DFT results

MACE-MPA-0 (machine-learned potential) predicts that Ir1 Pt1 W2 (space group Pmmm) has an incompressibility of 345 GPa.
PBEsol gives Be1 Hg2 Te3 (space group I4/mmm) an incompressibility of 60 GPa.
PBEsol predicts that Hf3 Ir5 (space group Pbam) has an incompressibility of 256 GPa.
PBEsol predicts that B6 Nb1 V1 (space group Cm) has an incompressibility of 272 GPa.
r2SCAN predicts that MoB-type WB has an incompressibility of 361 GPa. In the lab, WB (I41/amd) shows a bulk modulus of 381 GPa (powder, radial X-ray diffraction in a diamond anvil cell to 36 GPa).
PET-MAD-S 1.6 (machine-learned potential) gives Al1 As1 In1 Sb1 (space group P4/mmm) (cell parameters taken from InGaAsSb) an incompressibility of 60 GPa.
r2SCAN gives Au2 Ta1 (space group Immm) an incompressibility of 206 GPa.
PET-OMAD-S (machine-learned potential) gives Al3 As7 Ga3 In1 (space group R3m) (cell parameters taken from InGa$_3$Al$_3$P$_7$) an incompressibility of 106 GPa.
PET-OMat-S (machine-learned potential) predicts that Cd1 Co6 Hg2 Si3 (space group Cmmm) has an incompressibility of 154 GPa.
PET-OMat-S (machine-learned potential) predicts that Hg3 Mg4 S3 Te4 (space group R3m) has an incompressibility of 39 GPa.
PET-MAD-S 1.6 (machine-learned potential) gives AuAg4 (space group I4/mmm) an incompressibility of 91 GPa.
r2SCAN predicts that MnCN2 (space group P63/mmc) (remark: not the ground state) has an incompressibility of 106 GPa.
PBEsol predicts that C1 Hf2 Pb2 (space group R$\bar{3}$m) has an incompressibility of 67 GPa.
PET-OMAD-S+D3(BJ) (machine-learned potential) gives MgBeSnPbP4 (space group Aem2) an incompressibility of 64 GPa.
PET-MAD-S 1.6 (machine-learned potential) predicts that Ba2ZrTiN4 (space group P4mm) has an incompressibility of 104 GPa.
SevenNet-0+D3(BJ) (machine-learned potential) predicts that As6 Hg4 N1 P1 Sn4 (space group P1) has an incompressibility of 48 GPa.
MACE-MPA-0 (machine-learned potential) gives Cu3 Ti4 W1 (space group P4/mmm) an incompressibility of 124 GPa.
PET-OMat-S (machine-learned potential) gives Co3 Pd1 (space group Pmmn) an incompressibility of 148 GPa.
EAM (force field) gives FeCo2PdNi4 (space group P-4m2) an incompressibility of 160 GPa.
SOGGA11 gives Cl6 In1 Tl1 (space group R$\bar{3}$) an incompressibility of 22 GPa.
PBEsol predicts that Ag1 Ir6 Rh1 (space group P4/mmm) has an incompressibility of 329 GPa.
r2SCAN gives Mo1 Pd1 Pt1 (space group Cmmm) an incompressibility of 243 GPa.
PBEsol gives In1 O3 Sc1 (space group P6$_3$/mmc) an incompressibility of 165 GPa.
PBEsol gives Ge4 Ni1 Ru1 Y2 (space group Amm2) an incompressibility of 112 GPa.